Computed values

| compound | space group | case | observed | theory | remark | result |
|---|---|---|---|---|---|---|
| Rb2CuTaSe4 | P-1 | - | - | r²SCAN+rVV10 | - | calculated widest band gap in the vicinity of the Fermi level 2.227 eV; calculated gap between the highest occupied and lowest unoccupied levels 2.227 eV |
| AsS2 | P2_1 | - | - | HSE06+D3 | - | calculated widest band gap in the vicinity of the Fermi level 2.212 eV; calculated gap between the highest occupied and lowest unoccupied levels 2.212 eV |
| ilmenite-type lithium metaniobate | - | Ta_Nb, 1 in 8 | LiNbO3 (R3c): optical gap 3.9 eV (single crystal, 298 K, approximate, absorption edge near 320 nm, undoped, unreduced) | HSE | - | calculated widest band gap in the vicinity of the Fermi level 5.629 eV; calculated gap between the highest occupied and lowest unoccupied levels 5.629 eV |
| RaMoF6 | R-3m | S substituting for F, 1 in 18 | - | HSE | doubtful: the cell isn't fully relaxed | calculated widest band gap in the vicinity of the Fermi level 2.152 eV; calculated gap between the highest occupied and lowest unoccupied levels 2.152 eV; total spin moment ms of the cell 5 μ_B; largest on-site spin moment 1.256 μ_B |
| NbVO5 | Pmn2_1 | - | - | HSE | - | calculated widest band gap in the vicinity of the Fermi level 3.477 eV; calculated gap between the highest occupied and lowest unoccupied levels 3.477 eV |
| ordered CuGa0.5Al0.5SSe | C2 | Cl_S, 12.5% Cl | - | HSE | - | calculated widest band gap in the vicinity of the Fermi level 0.900 eV; calculated gap between the highest occupied and lowest unoccupied levels 0.702 eV; total spin moment ms of the cell 1 μ_B; largest on-site spin moment 0.315 μ_B |
| monoclinic nickel tungsten oxide | - | H_O (next to 1 Ni and 2 W), 6.25% H | NiWO4 (P2/c): optical gap 3.0 eV (from a Tauc plot that assumes an indirect gap, at room temperature, by optical absorption, on a platelet of compacted powder) | r²SCANh | not the ground state | calculated widest band gap in the vicinity of the Fermi level 1.995 eV; calculated gap between the highest occupied and lowest unoccupied levels 0.875 eV; total spin moment ms of the cell 7 μ_B; largest on-site spin moment 1.726 μ_B |
| MgLa2SnO6 | R-3 | Ba_La, 1 in 6 | - | r²SCAN | - | calculated widest band gap in the vicinity of the Fermi level 4.792 eV; calculated gap between the highest occupied and lowest unoccupied levels 0.000 eV |
| Cd7S2Te5 | R3m | Hg_Cd (site 6 of 7), 1 in 21 | - | r²SCAN | - | calculated widest band gap in the vicinity of the Fermi level 0.555 eV; calculated gap between the highest occupied and lowest unoccupied levels 0.555 eV |
| Tl4SiS4 | Cc | - | Tl4SiS4 (phase not stated): band gap 2.2 eV | rMS-RPBEl | - | calculated widest band gap in the vicinity of the Fermi level 2.232 eV; calculated gap between the highest occupied and lowest unoccupied levels 2.232 eV |
| Cd5HgSe4Te2 | Cm | As_Te (next to 3 Cd and 1 Hg), 1 in 6 | - | HSE | - | calculated widest band gap in the vicinity of the Fermi level 0.682 eV; calculated gap between the highest occupied and lowest unoccupied levels 0.000 eV |
| Sc3InAl3N7 | Cm | - | - | HISS | - | calculated widest band gap in the vicinity of the Fermi level 3.232 eV; calculated gap between the highest occupied and lowest unoccupied levels 3.232 eV |